## ordered Hf0.5Zr0.5Si0.5Ge0.5O4 (#119), +1.5% [110] uniaxial strain
HSE06@PBE results
calculated minimum direct band gap: 6.628 eV

## InGaO3 (#148), +3.6% biaxial strain parallel to (0001), zero out-of-plane strain
HSE06@PBE results
calculated minimum direct band gap: 2.440 eV
lab value: unstrained InGaO3 (β-Ga2O3 type, C2/m): band gap = 3.3 eV (approximate)

## InSbNP (#156), +1% (0001) biaxial strain
PBE+D3(BJ) results
calculated minimum direct band gap: 0.291 eV

## GeSi15 (P3m1), +1.2% shear strain between [0001] and [11-20]
HSE06@PBE results
calculated minimum direct band gap: 1.561 eV

## ordered Si0.875Ge0.125 (#215), +2.4% biaxial strain parallel to (001), zero out-of-plane strain
GGA-PBEsol results
calculated minimum direct band gap: 0.246 eV

## ordered In0.5Ga0.5N (#160), +2.25% biaxial strain parallel to (0001), zero out-of-plane strain
GLLB-SC results
calculated minimum direct band gap: 0.720 eV
lab value: In0.5Ga0.5N (alloy, wurtzite, P63mc): band gap = 1.75 eV (film, 295 K, optical absorption)

## ordered WSe1.5Te0.5 (#156), -3% [11-20] uniaxial strain
optB88-vdW results
calculated minimum direct band gap: 1.138 eV

## AlInGa4P4As2 (#8), +2% (100) biaxial strain
HSE results
calculated minimum direct band gap: 1.783 eV

## ordered GaTe0.5Se0.5 (#187), pressure: 1 GPa
PBE+D3(BJ) results
remark: doubtful: the gap is so narrow that the bands may be crossed or inverted
calculated minimum direct band gap: 0.095 eV
lab value: GaTe0.5Se0.5 (alloy, monoclinic, C2/m): band gap = 1.8 eV (nanostructure, photoluminescence)

## SiSSe (#156)
HSE06+D3(BJ) results
calculated minimum direct band gap: 2.228 eV

## InS (#187), pressure: 1.5 GPa
DFT-LDA results
calculated minimum direct band gap: 0.696 eV
lab value: InS (β, orthorhombic) at ambient pressure: smallest direct gap = 2.58 eV

## K2HF (P4/mmm), +2% biaxial strain in the (110) plane
WC results
calculated minimum direct band gap: 3.999 eV

## Zr2GeSiO8 (I-4)
HSE results
calculated minimum direct band gap: 5.930 eV

## HP3-SiS2
HSE results
calculated minimum direct band gap: 3.945 eV

## Ba4Ti3O10 (Cmce)
GGA-PBEsol results
calculated minimum direct band gap: 2.021 eV

## ordered Mg0.5Zn0.5O (#156), +3% biaxial strain parallel to (0001), zero out-of-plane strain
HSE06@PBE results
calculated minimum direct band gap: 3.392 eV
lab value: Mg0.5Zn0.5O (alloy, P63mc): band gap = 4.5 eV (film)